Sc2Ni8ZnAu [#115], periodic 1/1 multilayer / GGA-PBEsol / density of states N(E) averaged over approximately EF ± 0.4 eV: 0.897 states/eV per atom
MnP-type PdGe [#62] / GGA-PBEsol / density of states N(E) averaged over approximately EF ± 0.4 eV: 0.270 states/eV per atom
LaCePt8 [P4/nmm], 2 + 2 superlattice / LDA+SOC / density of states N(E) averaged over approximately EF ± 0.4 eV: 1.171 states/eV per atom
BaPd2Ga [R-3m] / optB86b-vdW / density of states N(E) averaged over approximately EF ± 0.4 eV: 0.472 states/eV per atom
NbNiPt [#59], periodic 2/2 multilayer / r²SCAN / density of states N(E) averaged over approximately EF ± 0.4 eV: 0.658 states/eV per atom
LaScZr2P4 [#11], periodic 2/2 multilayer / r²SCAN / density of states N(E) averaged over approximately EF ± 0.4 eV: 0.336 states/eV per atom
Zr4CuP [#124] / LDA / density of states N(E) averaged over approximately EF ± 0.4 eV: 0.940 states/eV per atom
U2AsPS2 [#129], periodic 2/2 multilayer / GGA-PBEsol / density of states N(E) averaged over approximately EF ± 0.4 eV: 1.585 states/eV per atom / spin polarisation of the electronic states near the Fermi level: 64.55 % / largest atomic spin magnetic moment: 1.798 μB
Ba2ZrNbO6 [Pmma], 2 + 2 superlattice / r²SCAN / density of states N(E) averaged over approximately EF ± 0.4 eV: 0.162 states/eV per atom
Ta5Mn [#65] / MS-PBEl / density of states N(E) averaged over approximately EF ± 0.4 eV: 0.962 states/eV per atom
CoNi [#129], periodic 4/4 multilayer / PBEsol+SOC / density of states N(E) averaged over approximately EF ± 0.4 eV: 1.270 states/eV per atom / largest atomic spin magnetic moment: 1.624 μB / maximum absolute local orbital moment: 0.071 μB [lab value: CoNi (alloy, Fm-3m): ordered moment = 1.8 μB (for Co, neutron diffuse scattering)]
MgIr2Sn2 [#59] / LDA / density of states N(E) averaged over approximately EF ± 0.4 eV: 0.414 states/eV per atom
ZrTiMn4 [#216] / GGA-PBEsol / density of states N(E) averaged over approximately EF ± 0.4 eV: 1.255 states/eV per atom / spin polarisation of the electronic states near the Fermi level: 20.06 % / Voigt–Reuss–Hill shear modulus: 55.17 GPa / aggregate Young's modulus Y (VRH): 152.2 GPa / elastic constant C11: 275.7 GPa / elastic constant C12: 178.5 GPa
ScHfN2 [#123] / HSE / density of states N(E) averaged over approximately EF ± 0.4 eV: 0.174 states/eV per atom
CVMo [#156], periodic 1/1 multilayer / GGA-PBEsol / density of states N(E) averaged over approximately EF ± 0.4 eV: 0.489 states/eV per atom
TaMoIrRh [Pmmm] / LDA / density of states N(E) averaged over approximately EF ± 0.4 eV: 0.783 states/eV per atom
PdCuTe2Se2 [#3], periodic 2/2 multilayer / HSE / density of states N(E) averaged over approximately EF ± 0.4 eV: 0.348 states/eV per atom
Ta2NiRh [#25], periodic 1/1 multilayer / WC / density of states N(E) averaged over approximately EF ± 0.4 eV: 0.946 states/eV per atom
Sn2Bi2Te3Se3 [#2], periodic 2/2 multilayer / MS-B86bl / density of states N(E) averaged over approximately EF ± 0.4 eV: 0.374 states/eV per atom
WO2 [#62] / vdW-DF-C09 / density of states N(E) averaged over approximately EF ± 0.4 eV: 0.274 states/eV per atom
BaPdRuSiGe [C222], 1 + 1 superlattice / GGA-PBEsol / density of states N(E) averaged over approximately EF ± 0.4 eV: 0.397 states/eV per atom
A15 Nb3Ge / LAK / density of states N(E) averaged over approximately EF ± 0.4 eV: 1.027 states/eV per atom
Zr6Ga2CN [#12], periodic 1/1 multilayer / r²SCAN / density of states N(E) averaged over approximately EF ± 0.4 eV: 0.576 states/eV per atom
MgNbCo2 [#225] / mBEEF / density of states N(E) averaged over approximately EF ± 0.4 eV: 0.527 states/eV per atom / spin polarisation of the electronic states near the Fermi level: 37.56 % / largest atomic spin magnetic moment: 0.908 μB
LaIrAs [#109] / GGA-PBEsol / density of states N(E) averaged over approximately EF ± 0.4 eV: 0.609 states/eV per atom
VAgAu [#8], periodic 1/1 multilayer / LAK / density of states N(E) averaged over approximately EF ± 0.4 eV: 0.521 states/eV per atom
Cu4Ge2Se3S3 [#25], periodic 2/2 multilayer / LDA / density of states N(E) averaged over approximately EF ± 0.4 eV: 0.192 states/eV per atom
rock-salt HgTe / LDA / density of states N(E) averaged over approximately EF ± 0.4 eV: 0.501 states/eV per atom
YLuGe2 [Pbcm], 2 + 2 superlattice / HSE / density of states N(E) averaged over approximately EF ± 0.4 eV: 0.384 states/eV per atom
HfTiW4N2 [#11], periodic 2/2 multilayer / TPSS / density of states N(E) averaged over approximately EF ± 0.4 eV: 0.569 states/eV per atom
CoCu3 [I4/mmm] / LDA / density of states N(E) averaged over approximately EF ± 0.4 eV: 1.092 states/eV per atom / spin polarisation of the electronic states near the Fermi level: -66.81 % / largest atomic spin magnetic moment: 1.294 μB
D022 NbAl3 / LDA / density of states N(E) averaged over approximately EF ± 0.4 eV: 0.182 states/eV per atom